Calculated properties

SevenNet-0+D3(BJ) (machine-learned potential) gives YScGe2O7 (space group C2) a volume per atom of 13.3 Å^3/atom.
hybrid DFT (HSE06) gives GaBP2 (space group P3m1) a volume per atom of 15.8 Å^3/atom.
r2SCAN+SOC gives B4Al2PSb5 (space group P3m1) a volume per atom of 20.2 Å^3/atom.
DFT (LDA) predicts that Li2ZnSi (space group F-43m) has a volume per atom of 12.7 Å^3/atom. In experiments on Li2ZnSi (P-3m1), the volume is 16.06 Å³/atom (diffraction).
PET-OMAD-S+D3(BJ) (machine-learned potential) gives Cd2MgSTe2 (space group I-4m2) a volume per atom of 29.4 Å^3/atom.
DFT (r2SCAN) predicts that Cr3N2 (space group R-3m) (uniaxial strain ε = -2.4% along [1-100]) has a volume per atom of 8.6 Å^3/atom.
r2SCAN+D3(BJ) predicts that MgAu2F8 (space group C2/m) (-1.5% biaxial strain in the (001) plane) has a volume per atom of 13.3 Å^3/atom. Experiment gives unstrained MgAu2F8 (P21/c) a volume of 14.02 Å³/atom (diffraction).
DFT-PBEsol predicts that Ni8AgAu (space group P2/m) has a volume per atom of 11.9 Å^3/atom.
DFT (LDA) predicts that InGa5P6 (space group R3) has a volume per atom of 20.5 Å^3/atom.
hybrid DFT (HSE06) gives RbLi2OCl (space group P4/mmm) a volume per atom of 20.1 Å^3/atom.
DFT (LDA) predicts that delafossite PdCoO2 (+2.4% equibiaxial strain in (0001)) has a volume per atom of 10.2 Å^3/atom.
DFT-PBEsol gives Sc2N (space group I41/amd) a volume per atom of 15.5 Å^3/atom.
r2SCAN+D3(BJ)-ATM gives Ba4N2HI (space group R-3m) a volume per atom of 27.5 Å^3/atom.
hybrid DFT (HSE06) gives CdPdAu6 (space group I4/mmm) (at p = 4 GPa) a volume per atom of 17.0 Å^3/atom.
DFT (r2SCAN) predicts that Nb3B4 (space group Immm) has a volume per atom of 10.5 Å^3/atom. When Nb3B4 (Immm) is measured, the volume is 10.97 Å³/atom (diffraction).
hybrid DFT (HSE06) predicts that Ca6Mg3AgAu2 (space group Cmmm) has a volume per atom of 28.1 Å^3/atom.
DFT (r2SCAN) gives Ge5Si2C (space group P3m1) a volume per atom of 19.3 Å^3/atom.
DFT-PBEsol predicts that CsPbI3 (space group I4/mcm) has a volume per atom of 47.1 Å^3/atom. As measured, CsPbI3 (Pnma) has a volume of 44.39 Å³/atom (293 K, diffraction).
DFT-PBEsol predicts that ZnGa2SiAs4 (space group I-42m) (+2% equibiaxial strain in (100)) has a volume per atom of 22.4 Å^3/atom.
hybrid DFT (HSE06) predicts that ScIrSi3 (space group I4mm) has a volume per atom of 16.1 Å^3/atom.
optB86b-vdW gives Zr2Ge (space group I4/mcm) a volume per atom of 19.8 Å^3/atom.
PET-OMAD-S (machine-learned potential) predicts that PbAg2Se2 (space group P-3m1) has a volume per atom of 23.6 Å^3/atom.
DFT (r2SCAN) gives Cs4SSe (space group P4/mmm) a volume per atom of 47.8 Å^3/atom.
SevenNet-0 (machine-learned potential) gives ScCoNiB2 (space group I-4m2) a volume per atom of 10.3 Å^3/atom.